Calculated properties

We ran RPBE on B20 cobalt monosilicide in P213, #198 and found that its isotropic shear modulus is 111 GPa, its isotropic Young's modulus is 283 GPa, its isotropic Poisson's ratio is 0.273, its elastic constant C11 is 348 GPa, its elastic constant C12 is 138 GPa and its elastic constant C13 is 138 GPa. In the lab, it shows a C11 of 345.3 GPa (single crystal, 300 K) and a C12 of 131.3 GPa (single crystal, 300 K). When ilmenite nickel titanate is calculated with HSE06, the formation energy is -2.53 eV/atom. Experiment gives NiTiO3 (R-3) a formation enthalpy of -1202.4 kJ/mol (298 K). When Ba1 Ga2 Ge2 O8 in P21/c, #14 is calculated with PBE+D3, the volume is 15.9 Å³/atom. In experiments on it, the volume is 15.61 Å³/atom (diffraction). When F12 H24 N6 O12 S3 Sb4 in P3, #143 is calculated with r2SCAN+D3, the static dielectric constant is 8.1. Measurements on F12 H24 N6 O12 S3 Sb4 (P3) find a static permittivity of 7.6 (single crystal, along a, independent of temperature). When Sr (strontium) in Fm-3m, #225 is calculated with r2SCAN+D4, the lattice constant a is 6.097 Å. Experimentally, it has a = 6.085 Å (α, fcc). When NaCl-type sodium hydride is calculated with vdW-DF3-opt2, the formation energy is -0.27 eV/atom. When it is measured, the formation enthalpy is -13.6 kcal/mol (298 K). We ran PBE0 on CdO (cadmium oxide) in Fm-3m, #225 and found that its highest phonon at Γ with LO-TO splitting is 474 cm⁻¹ and its LO phonon at Γ is 474 cm⁻¹. Measurements on it find a zone-centre LO phonon of 65.5 meV. When heazlewoodite (nickel subsulfide) is calculated with PBE, the lattice constant a is 5.723 Å and the lattice constant c is 7.134 Å. When it is measured, a = 5.746, c = 7.134 Å (heazelwoodite, rhombohedral). When NbSe3 (niobium triselenide) in P21/m, #11 is calculated with revPBE+D3, the net magnetic moment is 0.00 μB/atom. When CeAl2 (cerium dialuminide) in Fd-3m, #227 is calculated with vdW-DF-cx, the isotropic shear modulus is 50.0 GPa, the isotropic Young's modulus is 123 GPa, the isotropic Poisson's ratio is 0.231, the elastic constant C11 is 165 GPa, the elastic constant C12 is 32.1 GPa and the elastic constant C13 is 32.1 GPa. When it is measured, the Poisson's ratio is 0.168. We ran r2SCAN+D4 on yttrium gallium garnet (Y3Ga5O12) and found that its isotropic shear modulus is 91.1 GPa, its isotropic Young's modulus is 234 GPa, its isotropic Poisson's ratio is 0.282, its elastic constant C11 is 294 GPa, its elastic constant C12 is 122 GPa and its elastic constant C13 is 122 GPa. Experiment gives it a shear modulus of 92 GPa (garnet, single crystal, average from measured elastic constants, Brillouin scattering), a Young's modulus of 235 GPa (garnet, single crystal, average from measured elastic constants, Brillouin scattering), a Poisson's ratio of 0.28 (garnet, single crystal, average from measured elastic constants, Brillouin scattering), a C11 of 290.3 GPa (ultrasonic velocities) and a C12 of 117 GPa (garnet). We ran PET-OMATPES (a learned potential that was trained on r2SCAN), at its own relaxed structure and not DFT's on Al1 Au2 Hf1 in Fm-3m, #225 and found that its volume is 17.6 Å³/atom. We ran optB86b-vdW on B3 Cs1 Ge1 O7 in Pna21, #33 and found that its volume is 13.6 Å³/atom. Measurements on it find a volume of 13.69 Å³/atom (293 K, diffraction). When Ce3Ga3Ge2O10S3 in P-62c is calculated with HSE06, the formation energy is -2.29 eV/atom. We ran PBE on ErSi2 (erbium disilicide) in P6/mmm, #191 and found that its volume is 18.8 Å³/atom. We ran LDA on chalcopyrite zinc germanium phosphide and found that its highest phonon at Γ with LO-TO splitting is 399 cm⁻¹. We ran BEEF-vdW on Ti2GeC MAX phase in P63/mmc and found that its longitudinal speed of sound is 7.29 km/s, its transverse speed of sound is 4.38 km/s and its Debye temperature is 606 K. As measured, it has a Debye temperature of 728 K (211 MAX phase, from elastic constants). When ZrB12 (zirconium dodecaboride) in Fm-3m, #225 is calculated with MS2, the isotropic shear modulus is 228 GPa, the isotropic Young's modulus is 522 GPa, the isotropic Poisson's ratio is 0.147, the elastic constant C11 is 478 GPa, the elastic constant C12 is 131 GPa and the elastic constant C13 is 131 GPa. Experiment gives it a C11 of 443 GPa (low-temperature measurement) and a C12 of 129 GPa (low-temperature measurement). When TaCl4 (tantalum tetrachloride) in C2/m, #12 is calculated with vdW-DF3-opt2, the formation energy is -1.52 eV/atom. Experimentally, it has a formation enthalpy of -705 kJ/mol (monoclinic, 298 K). When farringtonite (magnesium phosphate) is calculated with optB88-vdW, the formation energy is -2.83 eV/atom. When Mg3(PO4)2 (P21/c) is measured, the formation enthalpy is -3780.7 kJ/mol (298 K). We ran RPBE on BaY2CuO5 (Y211) in Pnma, #62 (remark: in its own antiferromagnetic order) and found that its net magnetic moment is 0.00 μB/atom. When CaCl2-type calcium bromide in Pnnm, #58 is calculated with B3LYP, the volume is 35.4 Å³/atom. In experiments on CaBr2 (Pnnm), the volume is 32.74 Å³/atom (diffraction). When Pd2ZrSn in Fm-3m is calculated with r2SCAN+D3, the formation energy is -0.78 eV/atom. We ran LAK on scheelite strontium tungstate and found that its volume is 14.9 Å³/atom.